First-principles data

When unstrained Y2S3 (monoclinic, P21/m) is measured, the band gap is 2.58 eV. With HSE06, we obtain for Y₂S₃ in Fddd (+2% biaxial strain in the (001) plane, other dimensions held) a calculated band-gap energy of 2.83 eV.
Experiment gives unstrained CuAlS2 (I-42d) a hole mass of 1.1 m_e (single crystal, heavy holes, topmost valence band V1, from exciton translation mass 1.0-1.3, exciton reflectivity analysis). With r²SCAN, we obtain for chalcopyrite CuAlS₂ (+0.5% biaxial strain in the (001) plane) a hole conductivity effective mass (directional harmonic mean) of 0.881 m_e, an energy relative to the unstrained structure of 0.240 meV/atom and an average in-plane stress (tensile positive) of 0.494 GPa.
With MACE-MPA-0+D3(BJ) (machine-learned potential), we obtain for Ca3LuNP2 in Immm a Voigt–Reuss–Hill shear modulus of 48.04 GPa, an E_VRH of 117.1 GPa, a Hill-averaged Poisson ratio of 0.219, a longitudinal sound speed in the polycrystalline material of 5.636 km s⁻¹, a vt (polycrystal) of 3.382 km s⁻¹ and a Debye temperature derived from elastic moduli of 404.0 K.
Calculations on TiPdS2 in P-6m2 with OFR2 yield a density of states N(E) averaged over approximately EF ± 0.2 eV of 0.829 states/eV per atom and an average Fermi velocity of 2.485 10⁵ m/s.
With HSE06, we obtain for CoPt₃ in P4/nmm a density of states N(E) averaged over approximately EF ± 0.2 eV of 0.677 states/eV per atom and a spin polarization ratio near the Fermi energy of -54.06 %.
Measurements on unstrained Y2O3 (cubic bixbyite, Ia-3) find an optical gap of 5.71 eV (powder, diffuse reflectance). Calculations on A-type Y₂O₃ in P3̄m1 (-3.6% uniaxial strain along [1-100]) with HSE06 yield a calculated band-gap energy of 5.80 eV.
With r2SCAN+D3(BJ), we obtain for Sn₂Ta₂Se₇Te in Pm an average nearest-neighbor distance at the 6-coordinate Sn site of 2.722 Å.
Calculations on Ru₄FeAl₃ in P4/mmm (-0.75% uniaxial strain along [001]) with r²SCAN yield a mean atomic volume of 13.1 A^3/atom.
With PET-OMat-S (machine-learned potential), we obtain for PdNi₂AuIn₂ in Cmmm a mean atomic volume of 18.3 A^3/atom.
With evGW0@r2SCAN, we obtain for C₁₆H₄₈Ge₄Ga₂P₂ in P1̄ a calculated band-gap energy of 6.45 eV.
With PBEsol, we obtain for Pb2SeTe in P4/mmm a formation energy of -0.42 eV atom⁻¹.
Calculations on CoPtNi₄Al₈ in P2/m with r²SCAN yield an average nearest-neighbor distance at the 14-coordinate Pt site of 2.675 Å.
With HSE06+D3, we obtain for CS₁₄ in R3̄m (-1.5% biaxial strain in the (0001) plane) a calculated lowest direct band-gap energy E_dir of 3.752 eV, a hole conductivity effective mass (directional harmonic mean) of 3.003 m_e, an energy relative to the unstrained structure of 0.700 meV/atom and an average in-plane stress (tensile positive) of -0.212 GPa.
Calculations on ZrTaCoNi3 in Cm (Cm order with 33% unlike pairs) with SevenNet-0 (machine-learned potential) yield a formation energy of -0.31 eV atom⁻¹.
With rVV10, we obtain for C₁₃H₁₆Ru in P1̄ (at 8 GPa) (remark: without LO-TO splitting) a highest optical phonon frequency at Γ of 3215 1/cm.
Measurements on unstrained CoPt (phase not stated) find a band gap of 0 eV (metallic, no gap). Calculations on L10 CoPt (-0.5% uniaxial strain along [001]) with PBEsol+SOC yield a calculated band-gap energy of 0.00 eV.
Calculations on VMnCo6 in P-6m2 with PBEsol+SOC yield a calculated band-gap energy of 0.00 eV.
Calculations on Cu₂InAlO₄ in P2/m (at 1.5 GPa) with PBEsol yield a mean atomic volume of 11.6 A^3/atom.
Calculations on Hg₄BeSe₂Te₃ in R3m with MACE-MPA-0 (machine-learned potential) yield a formation energy of -0.15 eV atom⁻¹.
Calculations on MgAg₂SnS₄ in P4̄2m with SevenNet-l3i5 (machine-learned potential) yield a minimum optical phonon frequency ω_min at the Γ point (imaginary modes negative) of 34.52 1/cm.
Calculations on Zn8SeS3Te4 in C2 with PBEsol yield a calculated lowest direct band-gap energy E_dir of 1.341 eV.
Calculations on MgGa2SnO6 in P-3m1 with SCAN0 yield a calculated lowest direct band-gap energy E_dir of 3.131 eV and a median energy of optical transitions of 12.42 eV.
With LDA, we obtain for YMnC₂ in Cmcm (spins 90° spiral) a calculated band-gap energy of 0.00 eV.
With r²SCAN, we obtain for Ir6LiAl5 in Cmmm (+0.5% uniaxial strain along [001]) a mean atomic volume of 13.2 A^3/atom.